Q: What does PBE give for Nb2CN (P4/mmm) (+3% shear strain between [001] and [110])?
A: The mean Fermi velocity is 7.568 10⁵ m/s, the energy relative to the unstrained cell is 4.194 meV/atom and the shear stress is 4.117 GPa.

Q: What does AM05 give for NbP (#194) (wurtzite starting geometry) (remark: doubtful)?
A: The density of states within about 0.2 eV of the Fermi level is 0.493 states/eV per atom and the mean Fermi velocity is 4.342 10⁵ m/s.

Task: estimate the PBE result for a sheet of SnCl2 (on the lattice of PbCl2).
Answer: electron affinity 4.46 eV

Task: estimate the PET-MAD-S 1.6+D3(BJ) (machine-learned potential) result for Si2N2O (#36) (+2% uniaxial strain parallel to [100]) (remark: without LO-TO splitting).
Answer: highest zone-center phonon frequency 1032 cm⁻¹

Q: What does r2SCAN give for TiO2 (#180) (remark: doubtful: it includes the strain energy of another functional's geometry)?
A: The formation energy is -3.22 eV per atom.
When TiO2 (phase not stated) is measured, the formation enthalpy is -944 kJ/mol (298 K).

Task: estimate the LDA result for Sn2CdZnO4 (#6).
Answer: calculated smallest direct gap 0.779 eV

Q: What does PBE give for Ba2SrZrTi2O9 (#65) (remark: doubtful)?
A: The mean distance from the Zr site to its 6 nearest neighbours is 2.082 Å.

Task: estimate the PBE result for 2H-AgGaO2.
Answer: volume 12.5 Å³ per atom
In experiments on AgGaO2 (Pna21), the volume is 13.59 Å³/atom (293 K, diffraction).

Q: What does PBE+D3(BJ) give for TaPtTe4 (P2/m)?
A: The formation energy is -0.21 eV per atom.

Q: What does SCAN give for NaP (#123)?
A: The volume is 17.4 Å³ per atom.
As measured, NaP (P212121) has a volume of 21.60 Å³/atom (diffraction).

Q: What does PBE give for Hf4Zr3Mn (#25) (applied [001]–[010] shear of +1.12%)?
A: The density of states within about 0.2 eV of the Fermi level is 0.993 states/eV per atom, the spin polarisation near the Fermi level is 9.58 %, the largest spin moment on one atom is 3.272 μB, the energy relative to the unstrained cell is 0.270 meV/atom and the shear stress is 0.341 GPa.

Q: What does optB88-vdW give for YSc2In2N5 (#44) (under biaxial strain of +1% in the (001) plane) (remark: doubtful)?
A: The hole mass (harmonic mean over directions) is 0.325 m_e.

Task: estimate the PET-OMat-S (machine-learned potential) result for ZnGeN2 (#26).
Answer: volume 11.7 Å³ per atom
Experiment gives ZnGeN2 (Pna21) a volume of 11.40 Å³/atom (diffraction).

Task: estimate the PBE result for In2AlAsSb2 (Pm).
Answer: shortest distance from Al to its first shell of neighbours 2.598 Å and longest distance from Al to its first shell of neighbours 2.726 Å

Q: What does PBEsol give for BiRuFe2O6 (#146) (remark: doubtful)?
A: The lattice constant a is 5.285 Å, the lattice constant c is 14.01 Å, the density is 7.613 g/cm³, the mean distance to the nearest neighbour is 1.978 Å, the shortest distance from Fe to its first shell of neighbours is 1.921 Å and the longest distance from Fe to its first shell of neighbours is 2.137 Å.

Task: estimate the WC result for ZnMnTe2 (Cm).
Answer: largest spin moment on one atom 4.064 μB